Computed values

## Y2InC [P63/mmc]
DFT (r2SCAN) results
atomic volume: 23.0 Å³/atom

## indium arsenide (InAs) [Pa3̄, no. 205]
PET-OMat-S (machine-learned potential) results
atomic volume: 27.0 Å³/atom
observed: InAs (F-43m): volume 27.79 Å³/atom (diffraction)

## KBiZr₂O₆ [R3, no. 146]
DFT-PBEsol results
atomic volume: 14.0 Å³/atom

## hexagonal lanthanum oxide [P3̄m1, no. 164]
DFT (r2SCAN) results
atomic volume: 16.4 Å³/atom
observed: La2O3 (Ia-3): volume 18.62 Å³/atom (diffraction)

## Ni₂Pd₅ [C2/m, no. 12]
MACE-MPA-0 (machine-learned potential) results
atomic volume: 14.3 Å³/atom

## MgZn₆S₆Se [R3m, no. 160]
PET-OMat-S+D3(BJ) (machine-learned potential) results
atomic volume: 20.3 Å³/atom

## Zn₆S₃SeTe₂ [Cm, no. 8]
PET-MAD-S 1.6 (machine-learned potential) results
atomic volume: 23.0 Å³/atom

## epsilon-dititanium nitride [P4₂/mnm, no. 136], -4.5% axial strain in the [001] direction
DFT (r2SCAN) results
atomic volume: 11.9 Å³/atom
observed: unstrained Ti2N (P42/mnm): volume 12.37 Å³/atom (diffraction)

## ScTa₂Ga₄ [I4/mmm, no. 139]
PET-MAD-S 1.6 (machine-learned potential) results
atomic volume: 17.1 Å³/atom

## Pb4STe3 [P4/mmm], +1% uniaxial strain along [001]
optPBE-vdW results
atomic volume: 34.3 Å³/atom

## YbGa₂Al₂ [I4/mmm, no. 139]
revTPSS results
atomic volume: 18.8 Å³/atom

## La₃CdO [Pm3̄m, no. 221]
DFT-PBEsol results
atomic volume: 25.1 Å³/atom

## Pb₂AuO₂I [R3̄m, no. 166]
DFT (LDA) results
atomic volume: 23.7 Å³/atom

## Nb₄W₅Co [P4/mmm, no. 123]
DFT-PBEsol results
atomic volume: 15.8 Å³/atom

## ordered NaSi₀.₇₅Ge₀.₂₅ [Pmm2, no. 25]
DFT-PBEsol results
atomic volume: 23.7 Å³/atom

## Y₅N [R3̄m, no. 166], -1.5% axial strain in the [11̄00] direction
hybrid DFT (HSE06) results
atomic volume: 26.7 Å³/atom

## Ni₇SnAl₄ [P3̄m1, no. 164]
SevenNet-l3i5 (machine-learned potential) results
atomic volume: 12.6 Å³/atom

## Ti₃VO₈ [Immm, no. 71], +1.5% (100) biaxial strain
DFT (r2SCAN) results
atomic volume: 10.5 Å³/atom

## ScTa2In3 [Cmmm]
DFT-PBEsol results
atomic volume: 19.6 Å³/atom

## RuAg₃Co₂ [P3m1, no. 156]
DFT-PBEsol results
atomic volume: 14.0 Å³/atom

## Nb2Pt3 [Immm]
DFT-PBEsol results
atomic volume: 15.7 Å³/atom

## MoCu₃ [P6₃/mmc, no. 194]
DFT-PBEsol results
atomic volume: 12.5 Å³/atom

## HfPd₃ [Pm3̄m, no. 221]
DFT-PBEsol results
atomic volume: 15.4 Å³/atom
observed: HfPd3 (P63/mmc): volume 15.57 Å³/atom (diffraction)

## Ni₆BBi₂ [Fm3̄m, no. 225], -0.5% axial strain in the [110] direction
DFT-PBEsol results
atomic volume: 12.8 Å³/atom

## Nb₂NiAl₃ [P6₃/mmc, no. 194], -2.4% (101̄0) biaxial strain
DFT (r2SCAN) results
atomic volume: 14.2 Å³/atom

## Pr2SeH4 [R-3m]
DFT (r2SCAN) results
atomic volume: 14.2 Å³/atom

## CrNi₃ [Pmmm, no. 47]
PET-OMat-S (machine-learned potential) results
atomic volume: 10.9 Å³/atom

## AgAlGeSe₄ [I4̄, no. 82]
hybrid DFT (HSE06) results
atomic volume: 25.6 Å³/atom

## AuSn₄InSb₄ [P2, no. 3], external pressure of 3 GPa
PET-OMAD-S (machine-learned potential) results
atomic volume: 25.2 Å³/atom

## Ni₅PbGe [P4/mmm, no. 123]
hybrid DFT (HSE06) results
atomic volume: 13.1 Å³/atom

## beta-zinc pyrovanadate, -3% (001) biaxial strain
PET-OMat-S (machine-learned potential) results
atomic volume: 12.6 Å³/atom
observed: unstrained Zn2V2O7 (C2/m): volume 12.71 Å³/atom (diffraction)

## Al4Te3S3 [Cm]
hybrid DFT (HSE06) results
atomic volume: 28.1 Å³/atom